Computed values

Formula & Symmetry & System & expt. & Functional & Remark & Result \\
\hline
Ag$_3$SiO$_4$ & R3c, #161 & - & - & r2SCAN & - & site magnetic moment (max.) 0.14 Bohr magnetons; magnetisation μ$_{0M}$ 0.10 T; magnitude of the spin polarisation of the Fermi-level density of states 17 %; energy gain of the FM state over the most stable alternative spin configuration 6 meV per magnetic atom \\
InIr$_3$N & Pm$\bar{3}$m, #221 & - & - & r2SCAN & - & net magnetic moment μ 0.00 μ_B/atom \\
Nb$_2$O$_2$F$_3$ & C2/c, #15 & - & - & r2SCAN+rVV10 & - & shear modulus G 54 GPa; Young's modulus E 139 GPa \\
BeO & Fm-3m & - & BeO (P63mc): bulk modulus 224 GPa (room temperature or extrapolated to static limit) & r2SCAN & - & compression modulus 261 GPa \\
AlFe$_4$Ta$_3$Sb$_2$ & Imm2, #44 & - & - & r2SCAN & - & atomic volume 15.4 Å³ per atom \\
ReCu3As2Se2 & Cmm2 & - & - & r2SCAN & - & atomic volume 21.1 Å³ per atom \\
NiIrGe2 & P21/m & (001) surface, no spin & - & r2SCAN+rVV10 & - & surface energy σ 1.94 J m⁻² \\
antiperovskite ZnCo$_3$N & - & - & - & r2SCAN & - & compression modulus 218 GPa \\
Sc2ReSi2 & Immm & - & - & r2SCAN & - & E$_{form}$ -0.72 eV/atom \\
Sn$_4$Cd$_4$AgRh$_4$Li$_3$ & P$\bar{4}$3m, #215 & - & - & r2SCAN+rVV10 & - & net magnetic moment μ 0.00 μ_B/atom \\
Zn$_5$Cu$_2$Ir & P4/mmm, #123 & - & - & r2SCAN & - & net magnetic moment μ 0.00 μ_B/atom \\
TaMn$_2$Cu$_3$Rb$_6$Se$_4$S$_8$ & Fddd, #70 & - & - & HSE06 & - & computed smallest direct gap 0.83 eV; computed band gap including spin-orbit coupling 0.80 eV \\
Ba2P & P63/mmc & - & - & r2SCAN+rVV10 & - & E$_{exf}$ 42.4 meV/Å²; exfoliation energy excluding the vdW contribution 36.5 meV/Å² \\
TiAl$_3$NiY$_3$O$_{12}$ & Ia$\bar{3}$, #206 & - & - & r2SCAN & the magnetic order is undecided & site magnetic moment (max.) 1.67 Bohr magnetons; magnetisation μ$_{0M}$ 0.10 T; energy gain of the FM state over the most stable alternative spin configuration 0.0 meV per magnetic atom \\
GaPt$_2$O$_6$ & P4$_2$/mnm, #136 & - & - & r2SCAN & - & shear modulus G 98 GPa; Young's modulus E 259 GPa \\
Ti$_{13}$NiO$_{28}$ & C2/m, #12 & - & - & r2SCAN+U & - & mass per unit volume 4.32 g/cm³ \\
NaMgMoO4(OH) & Pnma & - & - & HSE06 & - & E$_{form}$ -2.08 eV/atom \\
GdTaO4 & P2/c & (010) surface, slab: large & - & the study of adsorption in HSE06 (starting from r2SCAN's structures) & - & OH adsorption energy (HSE06) 2.17 eV \\
Ti$_4$Th$_3$La$_5$N$_{14}$ & P4mm, #99 & - & - & r2SCAN & - & compression modulus 170 GPa \\
Zr$_2$Hf$_4$Rb$_2$C$_3$O$_6$ & P2$_1$/c, #14 & - & - & r2SCAN & - & net magnetic moment μ 0.00 μ_B/atom \\
wakefieldite (VYO$_4$) & - & - & volume 13.28 Å³/atom (diffraction) & r2SCAN+rVV10 & - & atomic volume 13.2 Å³ per atom \\
PmB$_4$ & P4/mbm, #127 & - & - & r2SCAN & 4f moments left out & net magnetic moment μ 0.00 μ_B/atom \\
Ti2Sn2F15 & P1 & - & - & r2SCAN+U+rVV10 & - & E$_{form}$ -3.08 eV/atom \\
YCs$_3$As$_2$ & Ibam, #72 & elements: metals & - & r2SCAN & another defect is cheaper & minimum site-exchange energy of two unlike atoms 3.20 eV \\